DFT results

With PBE, we obtain for NiSiC (F-43m) a theoretical E$_g$ of 0.00 eV.
In the lab, unstrained InN (P63mc) shows a volume of 15.39 Å³/atom (diffraction). With PBEsol, we obtain for wurtzite InN (P63mc) (+1.5% biaxial strain in the (0001) plane) a cell volume per atom of 15.7 Å³ per atom.
Calculations on the lithium beryllium phosphide LiBeP (P4/nmm, no. 129) (+1.5% equibiaxial strain in (001), other strain components zero) with LDA yield a strain energy of 3.377 meV per atom and a mean in-plane stress (negative in compression) of 2.815 GPa.
With MACE-MPA-0 (machine-learned potential), we obtain for Ca$_2$WTeO$_8$ (I$\bar{4}$, no. 82) (under biaxial strain of -1% in the (100) plane) a cell volume per atom of 13.6 Å³ per atom.
With PBEsol, we obtain for CdCu$_3$SnSiO$_8$ (R3m, no. 160) (under biaxial strain of -2% in the (0001) plane) a magnetic moment per atom of 0.21 Bohr magnetons per atom.
Experiment gives unstrained SiC (3C (zinc blende), F-43m) a highest zone-centre phonon of 797.5 cm⁻¹ (292 K, FTIR reflectance). With PBE, we obtain for zinc-blende SiC (under biaxial strain of -3% in the (001) plane) (remark: without LO-TO splitting) a top zone-centre optical mode of 817 1/cm.
With LDA, we obtain for NbReS$_3$Se (P3m1, no. 156) a near-Fermi-level density of states (DOS, window half-width ≈ 0.2 eV) of 0.748 states/eV per atom.
Calculations on BaC2 (P6/mmm) with PBEsol yield a near-Fermi-level density of states (DOS, window half-width ≈ 0.2 eV) of 0.242 states/eV per atom and a Fermi velocity averaged over the Fermi surface of 8.285 10⁵ m/s.
Calculations on the titanium niobium oxide TiNbO$_4$ (Pmn2$_1$, no. 31) with SevenNet-l3i5 (machine-learned potential) yield a B$_0$ of 205 GPa.
With revTPSS, we obtain for a sheet of GeSe (uniaxial ε = +3% along the shortest lattice translation) (remark: doubtful: the k-points may have missed a band edge, or a crossing of bands) a CBM depth below vacuum of 3.48 eV.
With r2SCAN+SOC, we obtain for MgPb$_5$Se$_3$Te$_3$ (P3m1, no. 156) an enthalpy of formation of -0.48 eV/atom.
Calculations on 3R-NbS$_2$ (R3m, no. 160) with PBE+D3(BJ) yield a (ρλ)_ab of 10.46 10⁻¹⁶ Ω m².
With PBEsol, we obtain for the Fe-Co-Ni compound Fe$_5$CoNi$_4$ (P2/m, no. 10) (under biaxial strain of +0.5% in the (001) plane) a distance from Ni to its farthest first-shell neighbor of 2.499 angstrom and a perpendicular strain ε$_⊥$ along the (001) normal of -0.255 %.
With PET-OMat-S (machine-learned potential), we obtain for the Ni-Pt compound NiPt (P$\bar{6}$m2, no. 187) a cell volume per atom of 13.5 Å³ per atom.
Calculations on Ge3C (P-4m2) with vdW-DF yield a theoretical E$_g$ of 0.00 eV.
Calculations on ordered Sc$_{0.8}$Al$_{0.1}$In$_{0.1}$N (P$\bar{1}$, no. 2) with PBE yield a unit cell dimension a of 5.499 angstrom, a lattice constant b of 6.379 angstrom, a lattice constant c of 7.134 angstrom, a volumetric mass density of 4.669 g/cm³ and a nearest-neighbor distance averaged over all atoms of 2.202 angstrom.
With r²SCAN, we obtain for antiferroelectric orthorhombic PbHfO$_3$ a CBM effective mass of 0.35 m₀.
With LAK, we obtain for the Pd-Cu-Sn compound PdCu$_5$Sn$_2$ (Pm, no. 6) (-0.5% [100] uniaxial strain) a near-Fermi-level density of states (DOS, window half-width ≈ 0.2 eV) of 0.289 states/eV per atom.
Calculations on the indium gallium sulfide InGaS$_3$ (R$\bar{3}$, no. 148) with PBE yield a cell volume per atom of 20.8 Å³ per atom.
With PBEsol, we obtain for L12 Pt$_3$Sn (Pm$\bar{3}$m, no. 221) (P = 8 GPa) a theoretical E$_g$ of 0.00 eV.
Calculations on Pd4GeSi (P-6m2) with r²SCAN yield a near-Fermi-level density of states (DOS, window half-width ≈ 0.2 eV) of 0.430 states/eV per atom.
With PET-OMAD-S (machine-learned potential), we obtain for ordered InP$_{0.5}$As$_{0.5}$ (R3m, no. 160) (under biaxial strain of -2.4% in the (0001) plane) a cell volume per atom of 25.9 Å³ per atom.
Calculations on the magnesium iron fluoride Mg$_3$FeF$_8$ (Cmmm, no. 65) (strained +5.4% in shear between [010] and [100]) with PBEsol yield a magnetic moment per atom of 0.33 Bohr magnetons per atom.
With SevenNet-0+D3(BJ) (machine-learned potential), we obtain for the sodium lanthanum titanium oxide NaLaTi$_2$O$_6$ (Amm2, no. 38) (+2.4% equibiaxial strain in (010), other strain components zero) a strain energy of 14.58 meV per atom and a mean in-plane stress (negative in compression) of 7.577 GPa.